DFT results

Within vdW-DF-cx, Mn2Pt3Au3 (Pmmm) is found to have a density of states within about 0.2 eV of the Fermi energy of 0.238 states/eV per atom, a spin polarization near the Fermi level of 62.67 % and a maximum local spin moment of 3.958 μ_B.

Within HSE06+D3, Bi2Sb2STe5 (R3m) (uniaxial strain ε = +1% along [11-20]) is found to have a unit-cell parameter c of 60.79 Å, a mass density of 6.915 g cm⁻³, a mean NN distance of 2.977 Å, a shortest Bi nearest-neighbour distance of 2.752 Å, a longest Bi–neighbour distance in the first coordination sphere of 3.208 Å and a mean transverse strain ε_trans of -0.335 %.

Within r²SCAN, TaNbRuCo3 (R3m) is found to have a density of states within about 0.2 eV of the Fermi energy of 0.974 states/eV per atom, a spin polarization near the Fermi level of -12.42 % and a maximum local spin moment of 1.597 μ_B.

Within r²SCAN, langasite-type La3Ga5SnO14 ((0001) in-plane biaxial strain of -3%) (remark: doubtful) is found to have a hole eff. mass (directional harmonic avg.) of 3.628 m_e.

AgSnSb (P3m1) ((0001) in-plane biaxial strain of +1%) was studied in vdW-DF-C09 (remark: doubtful: it relaxed to a cell whose proportions differ from the given one's by over 8%), where its density of states within about 0.2 eV of the Fermi energy equals 0.505 states/eV per atom, its mean Fermi speed equals 8.974 10⁵ m/s, its ΔE vs. the undeformed cell equals 0.449 meV/atom and its average in-plane stress (tensile positive) equals 0.218 GPa.

Within PBEsol, Zn2Cd2S2TeSe (P4/mmm) is found to have a volume per atom of 20.6 A^3/atom.

MgCdZn2S4 (R3m) (+0.75% biaxial strain in the (0001) plane) was studied in r²SCAN, where its volume per atom equals 21.9 A^3/atom.

Pd2Zn3 (P-3m1) ((0001) in-plane biaxial strain of +1%) was studied in PBEsol, where its volume per atom equals 15.8 A^3/atom.

Within r2SCAN-L, RhFe7 (Fm-3m) (remark: doubtful: it includes the strain energy of another functional's geometry) is found to have a ΔEf of 0.10 eV atom⁻¹.

Within HSEsol, Fe2SiGe (P21) is found to have a net magnetization of 0.97 μB per atom. In the lab, FeSi0.5Ge0.5 (alloy, P213) shows a saturation moment per atom of 0.1 μB (polycrystal, spontaneous moment).

BeAg2PbS4 (I-42m) was studied in r²SCAN, where its volume per atom equals 21.8 A^3/atom.

Sc2Ti3N4 (P-3m1) ((0001) in-plane biaxial strain of -1%) was studied in r²SCAN, where its volume per atom equals 11.1 A^3/atom.

HfRh6Ga (P4/mmm) was studied in PET-OMat-S (machine-learned potential), where its lowest zone-center optical phonon frequency (negative if imaginary) equals 100.9 cm⁻¹.

ordered Mg0.5Cd0.5B2 (Fmmm) was studied in r2SCAN+D4, where its density of states within about 0.4 eV of the Fermi energy equals 0.211 states/eV per atom.

Within r²SCAN, Sr2Rh4NiP3 (P-4m2) is found to have a calculated Eg of 0.00 eV.

Within M06-HF, RbInI4O12 (C2) is found to have a calculated Eg of 11.11 eV.

Within r2SCAN+SOC, NbAu5 (Cmmm) ((001) in-plane biaxial strain of +2%) is found to have a volume per atom of 17.6 A^3/atom.

Tl2SnSeTe (P2_1/m) was studied in PET-OMat-S (machine-learned potential), where its volume per atom equals 36.3 A^3/atom.

Within r²SCAN, Na2Li2HfS2O2 (C2/m) is found to have a volume per atom of 14.7 A^3/atom.

Within HSE06, NaCdF3 (R3c) (uniaxial strain ε = -1% along [11-20]) is found to have a lattice constant a of 5.768 Å, a unit-cell parameter c of 15.29 Å, a mass density of 4.380 g cm⁻³, a mean NN distance of 2.225 Å, a shortest Na nearest-neighbour distance of 2.265 Å and a longest Na–neighbour distance in the first coordination sphere of 2.400 Å.

N (R-3c) was studied in HSE06+D3 (remark: doubtful: the pseudopotential, basis or grid may have caused an error), where its calculated Eg equals 9.57 eV. In the lab, N2 (Pa-3) shows an optical gap of 8.5 eV (film, 6 K, VUV absorption).

ordered NaSi0.75Ge0.25 (Pmm2) ((010) in-plane biaxial strain of +1%) was studied in r2SCAN-L, where its density of states within about 0.2 eV of the Fermi energy equals 0.279 states/eV per atom.

FeIrNi6 (P4/mmm) was studied in PBEsol, where its volume per atom equals 11.1 A^3/atom.

La4Pb2O (I4/mmm) (uniaxial strain ε = -2.4% along [100]) was studied in r²SCAN, where its density of states within about 0.2 eV of the Fermi energy equals 1.104 states/eV per atom, its ΔE vs. the undeformed cell equals 4.448 meV/atom and its uniaxial tensile stress (negative in compression) equals -2.180 GPa.

Within r²SCAN, Sr2LiAgIn4Si2 (Amm2) is found to have a density of states within about 0.2 eV of the Fermi energy of 0.196 states/eV per atom.

Within TM, AuZrPO5 (C2/c) (remark: doubtful: it includes the strain energy of another functional's geometry) is found to have a ΔEf of -2.18 eV atom⁻¹.

Sr3Bi2O8 (R-3m) was studied in mBJ (remark: doubtful), where its hole eff. mass (directional harmonic avg.) equals 1.496 m_e.

Within PBEsol, Ni5CuGa4 (P4/mmm) (-1.6% biaxial strain in the (001) plane) is found to have a volume per atom of 11.6 A^3/atom.

Within PBEsol, TaVIr10 (Imm2) is found to have a density of states within about 0.4 eV of the Fermi energy of 0.865 states/eV per atom.

Within CHGNet 0.3.0+D3(BJ) (machine-learned potential), ordered SnS1.5Se0.5 (C2/m) is found to have a volume per atom of 22.9 A^3/atom.

Within PBEsol, ScMn6Al2Ge4 (P-6m2) (spin polarization neglected) is found to have a density of states within about 0.4 eV of the Fermi energy of 1.259 states/eV per atom and a ΔE vs. FM start of 98.84 meV per Mn atom.

Within r²SCAN, Sc2Ti2CdSb (I4mm) is found to have a volume per atom of 21.5 A^3/atom.